First-principles data

Q: What does MACE-MPA-0 (machine-learned potential) give for Pb1 Ta2 (#63)?
A: The mean atomic volume is 19.8 Å³ per atom.

Q: What does r²SCAN give for Cl1 F1 Hg1 Tl2 (#119)?
A: The mean atomic volume is 30.5 Å³ per atom.

Q: What does MS-B86bl give for Ba1 Cd2 (#191) (remark: doubtful: it relaxed to a cell whose proportions differ from the given one's by over 8%)?
A: The mean atomic volume is 34.4 Å³ per atom.

Q: What does rVV10 give for W3MoS8 (Pmm2)?
A: The mean atomic volume is 18.6 Å³ per atom.

Task: estimate the LDA result for LiCuIn2Te4 (I-4).
Answer: mean atomic volume 29.6 Å³ per atom

Q: What does LDA give for Cl2 F4 Hf1 Rb2 (#12)?
A: The mean atomic volume is 20.0 Å³ per atom.

Q: What does HSE06 give for hcp Ag (#194)?
A: The mean atomic volume is 17.8 Å³ per atom.
Experiment gives it a volume of 17.81 Å³/atom (diffraction).

Task: estimate the CHGNet 0.3.0 (machine-learned potential) result for Pb2 S1 Sn1 Te2 (#156) (at a pressure of 3 GPa).
Answer: mean atomic volume 29.5 Å³ per atom

Q: What does r²SCAN give for AgBGeO4 (I-4)?
A: The mean atomic volume is 11.6 Å³ per atom.

Q: What does PBEsol give for Al1 Ga1 In2 P2 Sb2 (#8) (-1.6% (010) biaxial strain)?
A: The mean atomic volume is 26.3 Å³ per atom.

Task: estimate the PBEsol result for GaB2NP2 (P3m1).
Answer: mean atomic volume 11.7 Å³ per atom

Task: estimate the PBEsol result for C1 Ta1 (#63).
Answer: mean atomic volume 12.0 Å³ per atom
When C1 Ta1 (Fm-3m) is measured, the volume is 11.04 Å³/atom (diffraction).